First-principles data

According to WC+SOC, Fe [Fm-3m] (remark: doubtful) has a density of states within about 0.2 eV of the Fermi level of 1.599 states/eV per atom and a mean Fermi velocity of 3.762 10⁵ m/s. According to PBEsol, ordered PdGe0.5Si0.5 [Pmc21] (+1% uniaxial strain along [001]) (remark: doubtful) has a density of states within about 0.2 eV of the Fermi level of 0.249 states/eV per atom. According to PBEsol, ZrV [Cmmm] has a density of states within about 0.2 eV of the Fermi level of 1.781 states/eV per atom, a mean Fermi velocity of 3.406 10⁵ m/s, a spin polarisation near the Fermi level of -3.16 % and a largest spin moment on one atom of 0.495 μB. According to PBE, L10 CoPt [P4/mmm] (at 3 GPa) has a density of states within about 0.2 eV of the Fermi level of 1.054 states/eV per atom, a mean Fermi velocity of 3.985 10⁵ m/s, a spin polarisation near the Fermi level of -61.60 % and a largest spin moment on one atom of 1.830 μB. Experimentally, CoPt (P4/mmm) has an ordered moment of 1.7 μB (for Co, on a powder). According to LDA, NbMoN2 [P-3m1] (+3% uniaxial strain along [0001]) has a density of states within about 0.2 eV of the Fermi level of 0.397 states/eV per atom, an energy relative to the unstrained cell of 20.05 meV/atom and a uniaxial stress, positive in tension of 21.71 GPa. According to LDA, MoReSe4 [R3m] has a density of states within about 0.2 eV of the Fermi level of 0.675 states/eV per atom. At the PBE level, PtNiSi [F-43m] shows a density of states within about 0.2 eV of the Fermi level of 0.633 states/eV per atom and a mean Fermi velocity of 6.451 10⁵ m/s. At the TPSS level, NbZr2N3 [P-3m1] shows a density of states within about 0.2 eV of the Fermi level of 0.381 states/eV per atom.